DFT results

Task: estimate the DFT-r2SCAN result for Nd3RuO7 in Amm2.
Answer: G 62.3 GPa, Young's modulus 159 GPa, Poisson ratio (ν) 0.27, mass per unit volume 6.97 g cm⁻³, hydrostatic bulk modulus 97.3 GPa and universal elastic anisotropy (A_U) 1.4

Task: estimate the DFT-r2SCAN result for Mg3Ni2Ag in P4/mmm.
Answer: G 43.1 GPa, Young's modulus 110 GPa, Poisson ratio (ν) 0.28, mass per unit volume 5.43 g cm⁻³, hydrostatic bulk modulus 84.0 GPa and universal elastic anisotropy (A_U) 1.6

Task: estimate the r²SCAN+U+rVV10 result for Cs₂LiVCl₆ in P3̄m1.
Answer: G 10.6 GPa, Young's modulus 27.1 GPa, Poisson ratio (ν) 0.27, mass per unit volume 3.37 g cm⁻³, hydrostatic bulk modulus 19.7 GPa and universal elastic anisotropy (A_U) 1.0

Q: What does DFT-r2SCAN give for La₃Rh₄Si₄ in Immm?
A: The G is 51.7 GPa, the Young's modulus is 137 GPa, the Poisson ratio (ν) is 0.32, the mass per unit volume is 7.25 g cm⁻³, the hydrostatic bulk modulus is 127 GPa and the universal elastic anisotropy (A_U) is 0.15.

Task: estimate the DFT-r2SCAN result for CoRh₃As₄ in Pm.
Answer: G 70.6 GPa, Young's modulus 185 GPa, Poisson ratio (ν) 0.31, mass per unit volume 9.15 g cm⁻³, hydrostatic bulk modulus 159 GPa and universal elastic anisotropy (A_U) 0.10

Task: estimate the r²SCAN+rVV10 result for C₁₂H₁₈O₄ in Cc.
Answer: G 6.3 GPa, Young's modulus 16.2 GPa, Poisson ratio (ν) 0.28, mass per unit volume 1.36 g cm⁻³, hydrostatic bulk modulus 12.4 GPa and universal elastic anisotropy (A_U) 0.76

Task: estimate the DFT-r2SCAN result for wurtzite ZnSe.
Answer: G 29.5 GPa, Young's modulus 76.8 GPa, Poisson ratio (ν) 0.30, mass per unit volume 5.26 g cm⁻³, hydrostatic bulk modulus 64.8 GPa and universal elastic anisotropy (A_U) 0.23
When it is measured, the density is 5.28 g/cm³ (wurtzite). When ZnSe (F-43m) is measured, the shear modulus is 29.1 GPa, the Young's modulus is 70.3 GPa and the bulk modulus is 62.4 GPa. When ZnSe (sphalerite, F-43m) is measured, the Poisson's ratio is 0.28 (CVD material).

Q: What does DFT-r2SCAN give for Sc5InGa2 in I4/mcm?
A: The G is 49.5 GPa, the Young's modulus is 121 GPa, the Poisson ratio (ν) is 0.22, the mass per unit volume is 4.54 g cm⁻³, the hydrostatic bulk modulus is 72.0 GPa and the universal elastic anisotropy (A_U) is 0.60.